{"formula": "Sr3SSe2", "sg": "Immm", "case": "(010) surface, 9.2 Å film", "xc": "BLYP", "remark": "doubtful: it includes the strain energy of another functional's geometry", "γ_surf [J m-2]": 0.26}
{"formula": "CaRh4P3", "sg": "P4/mmm", "case": "neutral phosphorus on the calcium site, 32 atoms/cell", "xc": "r²SCAN", "near-Fermi-level density of states (DOS, window half-width ≈ 0.4 eV) [states/eV per atom]": 0.371}
{"formula": "CrAs2", "sg": "Cmc21", "xc": "PBEsol+DMFT", "computed band-gap energy [eV]": 0.00}
{"formula": "In4Al2N5As", "sg": "Cm", "case": "neutral vacancy on the aluminum sublattice (4-fold site), 36 atoms/cell", "xc": "LDA", "near-Fermi-level density of states (DOS, window half-width ≈ 0.4 eV) [states/eV per atom]": 0.161}
{"formula": "ScZrRh6", "sg": "P4/mmm", "case": "neutral vacancy on the rhodium sublattice (site 2 of 2), 32-atom supercell, referenced to the pure elements", "xc": "r²SCAN", "E_f [eV]": 2.17}
{"formula": "lithium selenate", "sg": "P4122", "xc": "SOGGA", "ε∞ (isotropic average)": 3.650, "polarization-averaged long-wavelength refractive index": 1.911, "optical anisotropy Δn (ne − no)": 0.088}
{"formula": "Sc2C", "sg": "P-3m1", "case": "(11-20) surface, 6.6 Å film", "xc": "HSE06", "WF [eV]": 2.96}
{"formula": "Hf3TiP4", "sg": "P3m1", "xc": "HSE06", "remark": "doubtful: it includes the strain energy of another functional's geometry", "enthalpy of formation [eV/atom]": -1.40}
{"formula": "Fe2NiZnN", "sg": "P4/mmm", "xc": "r²SCAN", "a [angstrom]": 3.767, "c-axis length [angstrom]": 3.810}
{"formula": "TiCo2Al2", "sg": "I4/mmm", "case": "neutral hydrogen interstitial, 25 atoms/cell", "xc": "PBEsol+DMFT", "long-time d-shell moment in the paramagnet (maximum over sites) [μ_B]": 0.663, "largest instantaneous d-electron local moment [μ_B]": 1.662}
{"formula": "ZnCd2HgTe4", "sg": "P-42m", "xc": "N12-SX", "computed band-gap energy [eV]": 1.12}
{"formula": "Pt4GaSn", "sg": "P4/mmm", "case": "(101) surface, 13.7 Å thick", "xc": "HSE03", "computed band-gap energy [eV]": 0.00}
{"formula": "BaAs2Te2Se6", "sg": "P-1", "xc": "PBEsol", "computed band-gap energy [eV]": 0.46}
{"formula": "HfZrTi2Si8", "sg": "Pm", "case": "silver atom occupying a titanium lattice site (site 1 of 2), 1 out of 4", "xc": "r²SCAN", "a [angstrom]": 7.271, "lattice constant b [angstrom]": 3.619, "c-axis length [angstrom]": 7.453, "mean distance between the dopant and its 10 nearest neighbours [angstrom]": 2.807, "change in cell volume per atom [%]": 3.048}
{"formula": "Sc4Ir2Zn", "sg": "C2/m", "xc": "r²SCAN-L", "near-Fermi-level density of states (DOS, window half-width ≈ 0.4 eV) [states/eV per atom]": 0.687}
{"formula": "L12 VIr3", "case": "(311) surface, 4.6 Å thick", "xc": "HSE12s", "computed band-gap energy [eV]": 0.00}
{"formula": "germanium dioxide", "sg": "Pna21", "case": "(010) surface, 7.2 Å thick", "xc": "r²SCAN", "conduction band minimum below the vacuum level [eV]": 5.25}
{"formula": "PbTi3O7", "sg": "P21/m", "case": "indium atom occupying a titanium lattice site (site 3 of 3), 1 out of 12", "xc": "r²SCAN+rVV10", "remark": "doubtful: the moment doesn't fit the electron count, so bands are partly filled on this k-mesh", "total magnetic moment per cell [μ_B]": 0.663, "largest local spin magnetic moment μ_spin [μ_B]": 0.104}
{"formula": "Pt3Ni", "sg": "I4/mmm", "xc": "HSE06", "remark": "doubtful: the cells may be in different spin or electronic states, so their differences needn't come from the stated change", "magnetization M [μ_B/atom]": 0.59}
{"formula": "LaLu2AlO6", "sg": "Pmn21", "case": "(010) surface, 11.1 Å thick", "xc": "PBEsol", "conduction band minimum below the vacuum level [eV]": 1.78}
{"formula": "MnGaAl2", "sg": "I4/mmm", "case": "(100) surface, 3.7 Å thick", "xc": "r²SCAN", "remark": "doubtful: the cell's symmetry or starting geometry may have kept it from a lower structure", "magnetization M [μ_B/atom]": 0.38}
{"formula": "W3Mo", "sg": "I4/mmm", "case": "(100) surface, 11.1 Å thick", "xc": "HSE12s", "computed band-gap energy [eV]": 0.00}
{"formula": "PtSeTe", "sg": "P3m1", "case": "(11-20) surface, 3.9 Å film", "xc": "PBEsol", "mean NN distance [angstrom]": 2.504, "slab thickness between the outermost nuclei [angstrom]": 2.701, "shortest interatomic distance [angstrom]": 2.504}
{"formula": "YSc2Pd4In", "sg": "R-3m", "xc": "MS-PBEl", "near-Fermi-level density of states (DOS, window half-width ≈ 0.2 eV) [states/eV per atom]": 0.519}
{"formula": "TaNb2Si2", "sg": "P4/mbm", "xc": "MS-B86bl", "near-Fermi-level density of states (DOS, window half-width ≈ 0.2 eV) [states/eV per atom]": 0.589}
{"formula": "Ca6S2OCl6", "sg": "P-31m", "xc": "GAM", "remark": "doubtful: it includes the strain energy of another functional's geometry", "enthalpy of formation [eV/atom]": -2.13}
{"formula": "AlB2-type BaGa2", "xc": "OFR2", "near-Fermi-level density of states (DOS, window half-width ≈ 0.4 eV) [states/eV per atom]": 0.555}
{"formula": "SrCa2Ga2", "sg": "I4/mmm", "xc": "r²SCAN", "near-Fermi-level density of states (DOS, window half-width ≈ 0.2 eV) [states/eV per atom]": 0.741}
{"formula": "Ta3Bi2S6", "sg": "P63/mcm", "case": "neutral sulfur on the bismuth site, 44 atoms/cell", "xc": "HSE06", "near-Fermi-level density of states (DOS, window half-width ≈ 0.4 eV) [states/eV per atom]": 0.264}
{"formula": "CuIn4AlSe8", "sg": "P-42m", "case": "sulfur atom occupying a selenium lattice site (next to 1 Al and 2 In), S doping level: 6.25%", "xc": "DD-r²SCANH", "computed largest eigenvalue gap in the neighborhood of the Fermi level [eV]": 1.440, "computed E_LUMO − E_HOMO [eV]": 1.440}
{"formula": "zirconium triselenide", "sg": "P21/m", "xc": "HSE06+D3", "volume per atom [Å3/atom]": 24.2, "lab value": "volume 23.89 Å³/atom (diffraction)"}
{"formula": "LaCo4B", "sg": "P6/mmm", "case": "calcium atom occupying a lanthanum lattice site (20-fold site), 1 out of 6", "xc": "r²SCAN", "ΔE_sub [eV]": 0.17}